Sr2Cu2ZnO2Se2 (I4/mmm): theory against experiment

Lattice constant a
- calculated, hybrid DFT (HSE06): 4.063 Å
- calculated, DFT-PBEsol: 4.038 Å
- calculated, DFT (r2SCAN): 4.051 Å
- lab: 4.067 Å (tetragonal Sr2Mn3Sb2O2 type, 298 K, powder X-ray diffraction)
- lab: 4.065 Å (powder neutron diffraction)
- lab: 4.056 Å (tetragonal Sr2Mn3Sb2O2 type, 100 K, single crystal X-ray diffraction)

Lattice constant c
- calculated, DFT-PBEsol: 18.11 Å
- calculated, hybrid DFT (HSE06): 18.5 Å
- calculated, DFT (r2SCAN): 18.44 Å
- lab: 18.273 Å (tetragonal Sr2Mn3Sb2O2 type, 100 K, single crystal X-ray diffraction)
- lab: 18.385 Å (tetragonal Sr2Mn3Sb2O2 type, 298 K, powder X-ray diffraction)
- lab: 18.375 Å (powder neutron diffraction)

Band gap
- calculated, LDA (VWN): 0.47 eV
- calculated, N12-SX: 2.05 eV
- calculated, PBEsol+SOC: 0.49 eV
- calculated, DFT (r2SCAN): 1.15 eV
- calculated, hybrid DFT (HSE06): 1.89 eV
- calculated, DFT (LDA): 0.81 eV
- calculated, GAM: 0.53 eV
- calculated, rMS-RPBEl: 0.69 eV
- calculated, r2SCAN+rVV10: 1.23 eV
- calculated, r2SCAN+D3(BJ)-ATM: 1.25 eV
- calculated, WC: 0.65 eV
- calculated, DFT-PBEsol: 0.70 eV
- calculated, HISS: 2.51 eV
- lab: 2.16 eV (powder, diffuse reflectance)
- lab: 2.2 eV